{"compound": "monoclinic La8As2Te4SeS", "space_group": "C2/m", "method": "HSE", "volume [Å³/atom]": 30.8}
{"compound": "tetragonal ordered GeTe0.5Se0.5", "space_group": "P4/mmm", "method": "rev-vdW-DF2", "volume [Å³/atom]": 24.7}
{"compound": "orthorhombic MgHgZn2Te4", "space_group": "Amm2", "system": "-1% biaxial strain in the (010) plane", "method": "GGA-PBEsol", "volume [Å³/atom]": 30.4}
{"compound": "hexagonal CeMn3B2", "space_group": "P6/mmm", "method": "r²SCAN", "remark": "doubtful", "volume [Å³/atom]": 12.4}
{"compound": "monoclinic Ba4AlInSn2Bi2", "space_group": "Pm", "method": "PET-OMAD-S (machine-learned potential)", "volume [Å³/atom]": 36.8}
{"compound": "orthorhombic ordered W0.75Mo0.25O3", "space_group": "Pmm2", "method": "r²SCAN", "volume [Å³/atom]": 14.0}
{"compound": "Ca10SeSTe8", "space_group": "C222", "method": "PET-OMat-S (machine-learned potential)", "remark": "doubtful: it relaxed to a cell whose proportions differ from the given one's by over 8%", "volume [Å³/atom]": 39.3}
{"compound": "orthorhombic In2GaS", "space_group": "Cmcm", "system": "-3% biaxial strain in the (010) plane", "method": "PET-OMAD-S (machine-learned potential)", "volume [Å³/atom]": 21.3}
{"compound": "tetragonal Ir3Au", "space_group": "I4/mmm", "method": "OFR2", "volume [Å³/atom]": 14.8}
{"compound": "Rb4IrS4", "space_group": "C2/m", "method": "GGA-PBEsol", "remark": "not the ground state", "volume [Å³/atom]": 31.1}
{"compound": "rhombohedral AgBiS2", "space_group": "R-3m", "method": "GGA-PBEsol", "volume [Å³/atom]": 21.2, "experimental value": "AgBiS2 (P-3m1): volume = 22.79 Å³/atom (diffraction)"}
{"compound": "monoclinic AgCdGaTe2Se", "space_group": "Cc", "system": "+1.5% biaxial strain in the (100) plane", "method": "r²SCAN", "volume [Å³/atom]": 30.7}
{"compound": "tetragonal W2MnPtNi2", "space_group": "P4mm", "method": "r²SCAN", "remark": "not the ground state", "volume [Å³/atom]": 13.6}
{"compound": "tetragonal Y2Pd3ZnSi4", "space_group": "P-4m2", "system": "+1% biaxial strain in the (001) plane", "method": "OFR2", "volume [Å³/atom]": 16.9}
{"compound": "LiBiS", "space_group": "P21/m", "method": "vdW-DF2", "volume [Å³/atom]": 27.5}
{"compound": "rhombohedral Mg2Fe3Ga", "space_group": "R-3m", "method": "r²SCAN", "volume [Å³/atom]": 14.9}
{"compound": "trigonal Sc2In3AlN6", "space_group": "P3m1", "method": "HSE", "volume [Å³/atom]": 11.4}
{"compound": "r-TiAl2", "system": "at 5 GPa", "method": "EAM (force field)", "volume [Å³/atom]": 16.0, "experimental value": "TiAl2 (Cmmm) at ambient pressure: volume = 16.09 Å³/atom (diffraction)"}
{"compound": "tetragonal Zr5TaGe4", "space_group": "P4/m", "system": "+2% biaxial strain in the (001) plane", "method": "r²SCAN", "volume [Å³/atom]": 19.3}
{"compound": "cubic Cr2Ru", "space_group": "Fd-3m", "system": "at 4.5 GPa", "method": "GAM", "volume [Å³/atom]": 12.0}
{"compound": "rhombohedral RbTmSe2", "space_group": "R-3m", "method": "SevenNet-l3i5 (machine-learned potential)", "volume [Å³/atom]": 30.5}
{"compound": "triclinic C8H6BrN3O2", "space_group": "P-1", "system": "-1.2% biaxial strain in the (001) plane", "method": "r2SCAN+rVV10", "volume [Å³/atom]": 10.4, "experimental value": "unstrained C8H6BrN3O2 (P-1): volume = 11.27 Å³/atom (298 K, diffraction)"}
{"compound": "trigonal MgMnF6", "space_group": "P312", "method": "MACE-MPA-0 (machine-learned potential)", "volume [Å³/atom]": 12.1}
{"compound": "VNbTaO6", "space_group": "P42nm", "system": "spins alternating (001) planes", "method": "r²SCAN", "volume [Å³/atom]": 11.5}